Simulation summary

We ran HSE06 on orthorhombic SiSn (Pmma, No. 51) ((001) plane strained biaxially by +3.6%) and found that its calculated energy gap is 0.17 eV.

When trigonal BaFeZnF6 (P312, No. 149) is calculated with HSE06, the net spin moment is 0.44 Bohr magnetons per atom.

We ran PBEsol on monoclinic AlSn3C3N (Pm, No. 6) (remark: doubtful) and found that its mean electronic dielectric constant ε∞ is 8.604 and its polarization-averaged long-wavelength refractive index is 2.933.

We ran r2SCAN on tetragonal Ca2RhAuN (P4/mmm, No. 123) and found that its density is 6.918 g cm⁻³, its mean nearest-neighbour distance is 2.383 Å, its lattice constant a is 5.009 Å, its c-axis length is 3.770 Å and its ⟨d⟩ from the Au site to its 22 NNs is 3.586 Å.

We ran r2SCAN+SOC on monoclinic PbZn3TeSe2S (Pm, No. 6) and found that its average volume per atom is 26.1 Å^3/atom.

We ran rev-vdW-DF2 on tetragonal RuPb2 (I4/mcm, No. 140) and found that its average volume per atom is 21.9 Å^3/atom.

We ran HSE06 on Ta2NbNi (P4/mmm) and found that its average volume per atom is 16.1 Å^3/atom.

When Sr2BiBr (R-3m) is calculated with BLYP, the average volume per atom is 41.5 Å^3/atom.

When cubic VPd3 (Pm-3m, No. 221) is calculated with PBEsol, the average volume per atom is 14.1 Å^3/atom. Experiment gives VPd3 (I4/mmm) a volume of 14.34 Å³/atom (diffraction).

We ran PBEsol on L10 manganese aluminum (uniaxial strain ε = +1% along [100]) and found that its net spin moment is 1.13 Bohr magnetons per atom.

We ran AM05 on LaLuS2 (R3m) and found that its formation energy is -1.95 eV/atom.

We ran MACE-MPA-0 (machine-learned potential) on LiBaP (P63/mmc) and found that its formation energy is -0.92 eV/atom.

We ran MS-B86bl on cubic ScCdNi4 (F-43m, No. 216) and found that its average volume per atom is 13.2 Å^3/atom.

When 10H-ZnS (P63mc) (-1.6% biaxial strain in the (0001) plane) is calculated with r2SCAN, the softest optical mode frequency at q = 0 (negative if unstable) is 27.49 1/cm, the mean electronic dielectric constant ε∞ is 5.435, the polarization-averaged long-wavelength refractive index is 2.331 and the refractive index difference ne − no is 0.033. As measured, unstrained ZnS (phase not stated) has a refractive index of 2.37 (mean index). As measured, unstrained ZnS (wurtzite, P63mc) has a size of the birefringence of 0.004 (single crystal, at 1400 nm). As measured, unstrained ZnS (zincblende, F-43m) has an electronic permittivity of 5.35.

When Sc2HfO2 (Immm) is calculated with OFR2, the density of states within about 0.2 eV of the Fermi energy is 0.682 states/eV per atom.

We ran PBEsol on Al2BP3 (Imm2) (+2.25% biaxial strain in the (001) plane) and found that its longest Al–X distance (X = first-shell neighbor) is 2.387 Å and its strain perpendicular to the (001) plane is -1.850 %.

We ran MACE-MPA-0 (machine-learned potential) on LaBiRuAlO6 (R3) and found that its G_VRH is 48.37 GPa, its isotropic Young's modulus in the Voigt–Reuss–Hill (VRH) scheme is 130.2 GPa, its maximum zone-centre vibrational frequency of the computational cell is 580.8 1/cm, its energy relative to the composition-weighted average of La2RuAlO6 and Bi2RuAlO6 in their R-3 forms is 8.284 meV/atom, its νH is 0.346 and its speed of sound (longitudinal, polycrystalline) is 5.107 km/s.

We ran MACE-MPA-0 (machine-learned potential) on cubic YbPdLi4 (F-43m, No. 216) and found that its formation energy is -0.11 eV/atom.

We ran SCAN on hexagonal ZnMg3 (P-6m2, No. 187) and found that its average volume per atom is 20.1 Å^3/atom.

We ran HISS on Sn2GePb5 (P3m1) and found that its average volume per atom is 36.5 Å^3/atom.

We ran LDA on hexagonal Mg5Zn (P-62m, No. 189) and found that its calculated energy gap is 0.00 eV.

We ran PET-OMat-S (machine-learned potential) on Pd9Ag2Au (P-3m1) and found that its average volume per atom is 15.9 Å^3/atom.

We ran optB88-vdW on orthorhombic Mo2Nb2CN3 (Pmm2, No. 25) and found that its density of states within about 0.2 eV of the Fermi energy is 0.274 states/eV per atom.

We ran HSE06 on hexagonal Ru5Ni (P-6m2, No. 187) (pressure: 20 GPa) (remark: without LO-TO splitting) and found that its top zone-centre optical mode is 304 1/cm.

When hexagonal Hf3Zr (P-6m2, No. 187) is calculated with HISS+SOC, the average volume per atom is 23.0 Å^3/atom.

We ran PBEsol on MgSe (P21/m) (at 1.5 GPa) and found that its softest optical mode frequency at q = 0 (negative if unstable) is 48.18 1/cm.

We ran r2SCANh on trigonal Cd3Zn3SeTe5 (P3m1, No. 156) (+3% axial strain along [0001] at fixed cross-section) and found that its calculated Eg (direct) is 1.137 eV.

We ran PBEsol on orthorhombic Sn2Si2CGe3 (Pmm2, No. 25) and found that its B0 is 78 GPa.

We ran r2SCAN on tetragonal lanthanum orthotantalate (I41/a, No. 88) (remark: without LO-TO splitting) and found that its top zone-centre optical mode is 827 1/cm. Experiment gives LaTaO4 (P21/c) a highest zone-centre phonon of 832 cm⁻¹ (polycrystal, 97.5% dense, infrared reflectivity fit).

We ran PBEsol on tetragonal Zr2As2S (I4/mmm, No. 139) (remark: doubtful: the cell is unstable against strain in DFT) and found that its c11 is 57.33 GPa, its c12 is 131.8 GPa, its c13 is 39.26 GPa, its c33 is 47.82 GPa and its c44 is 9.21 GPa.

When tetragonal HfFeNiSi2 (I-4m2, No. 119) (-2.4% axial strain along [001] at fixed cross-section) is calculated with r2SCAN, the softest optical mode frequency at q = 0 (negative if unstable) is 143.0 1/cm.

We ran HSE06 on hexagonal Pt2B (P63/mmc, No. 194) (under biaxial strain of +2.25% in the (0001) plane, other dimensions fixed) and found that its density of states within about 0.2 eV of the Fermi energy is 0.457 states/eV per atom, its E_strain is 17.85 meV/atom and its average in-plane stress (tensile positive) is 9.632 GPa.